Calculated properties

We ran HISS on cubic IrAsTe(001) surface [P2_13] (9.2 Å thick layer) and found that its calculated band gap is 0.90 eV.

We ran HSE06 on the (100) surface of ScAsS [P4/nmm] (10.9 Å film) and found that its calculated band gap is 0.93 eV.

We ran BLYP on a (001) slab of tetragonal Ag3Te2 (silver telluride) [P-42_1m] (10.2 Å thick layer) and found that its calculated band gap is 0.00 eV.

We ran mBEEF on a 2D sheet of monoclinic ordered ZrS1.25Se0.25Te0.5 [Pm] (2 ML) and found that its calculated band gap is 0.23 eV.

When hexagonal Zr6MnIn2 intermetallic [P-62m] is calculated with HSE06, the calculated band gap is 0.00 eV.

We ran HSE06 on a (10-10) slab of hexagonal Mg2Ga intermetallic [P-62m] (20.1 Å thick layer) and found that its calculated band gap is 0.00 eV.

We ran PBEsol+DMFT on LiAgMn2TiSe6 [P312] and found that its calculated band gap is 0.00 eV.

We ran HISS on monoclinic Ba6O5F [C2/m] and found that its calculated band gap is 0.00 eV.

We ran HSE06 on hexagonal MoNi2 intermetallic [P6/mmm] and found that its calculated band gap is 0.00 eV.

When a (110) slab of tetragonal MoNi2Cu intermetallic [P4/mmm] (3.7 Å thick layer) is calculated with HSE06, the calculated band gap is 0.00 eV.

When orthorhombic GeO2(010) surface [Pna2_1] (7.2 Å thick layer) is calculated with HSEsol, the calculated band gap is 4.07 eV. In experiments on bulk GeO2 (amorphous), the optical gap is 5.63 eV.

We ran r2SCAN on the (100) surface of Hf2Zn [I4/mmm] (6.4 Å film) and found that its calculated band gap is 0.00 eV.

When orthorhombic Ba2HgSbBi(100) surface [Cmc2_1] (4.9 Å thick layer) is calculated with SG4, the calculated band gap is 0.98 eV.

When tetragonal Ta8Cr intermetallic [I4/mmm] is calculated with r²SCAN+rVV10, the calculated band gap is 0.00 eV.

We ran HSE06 on a (001) slab of orthorhombic LiO (lithium oxide) [Pnma] (12.3 Å thick layer) and found that its calculated band gap is 3.98 eV. Experimentally, bulk LiO (P63/mmc) has an optical gap of 3.0 eV (powder, 295 K, UV/Vis diffuse reflectance).

When tetragonal LiZn2GaSe4 (lithium zinc gallium selenide) [I-42m] is calculated with PBEsol, the calculated band gap is 1.62 eV.

We ran HISS on cubic NaO3Cl(110) surface (9.3 Å thick layer) and found that its calculated band gap is 7.32 eV.

When AuZn2Ga [P4/mmm] is calculated with vdW-DF2 (remark: doubtful: it relaxed to a cell whose proportions differ from the given one's by over 8%), the calculated band gap is 0.00 eV.

We ran TASK on triclinic InSeO3F [P-1] and found that its calculated band gap is 4.81 eV.

We ran WC on orthorhombic PbHgSn2Se4 (lead mercury tin selenide) [Cccm] and found that its calculated band gap is 0.00 eV.

We ran HISS+SOC on rhombohedral CdSnO3 (cadmium tin oxide) [R3c] and found that its calculated band gap is 3.56 eV. Measurements on CdSnO3 (Pnma) find a band gap of 3.0 eV (powder).

When the (11-20) surface of Hf4AuGeN2 [P-6m2] (8.0 Å film) is calculated with r2SCAN, the calculated band gap is 0.00 eV.

We ran PBEsol on a (110) slab of tetragonal La5AgIn4 intermetallic [P4/mmm] (5.2 Å thick layer) and found that its calculated band gap is 0.00 eV.

When monoclinic SrCaScAgTe4 [P2/m] is calculated with GW (G0W0@r²SCAN), the calculated band gap is 1.45 eV.

When a (0001) slab of hexagonal IrZn2Ge (iridium zinc germanide) [P6_3/mmc] (16.4 Å thick layer) is calculated with HISS, the calculated band gap is 0.00 eV.

When a (001) slab of tetragonal HfMn4P2 (hafnium manganese phosphide) [P4_2/mnm] (9.0 Å thick layer) is calculated with LDA, the calculated band gap is 0.00 eV.

When monoclinic CaMg3Zn intermetallic [P2_1/m] is calculated with HSEsol, the calculated band gap is 0.00 eV.

When monoclinic SrInClBr2(010) surface [P2_1/m] (14.1 Å thick layer) is calculated with TASK, the calculated band gap is 4.99 eV.

When monoclinic Y2Fe2CSn2(010) surface [C2/m] (6.1 Å thick layer) is calculated with HSE06, the calculated band gap is 0.00 eV.

We ran LDA on Cs2AuCuTeSe [P1] and found that its calculated band gap is 1.43 eV.

When a (110) slab of orthorhombic Zr3FeN (zirconium iron nitride) [Cmcm] (9.3 Å thick layer) is calculated with r2SCAN, the calculated band gap is 0.00 eV.

When a (10-10) slab of hexagonal Ca3ZnAl3Sn2 intermetallic [P-62m] (12.6 Å thick layer) is calculated with HSE06, the calculated band gap is 0.00 eV.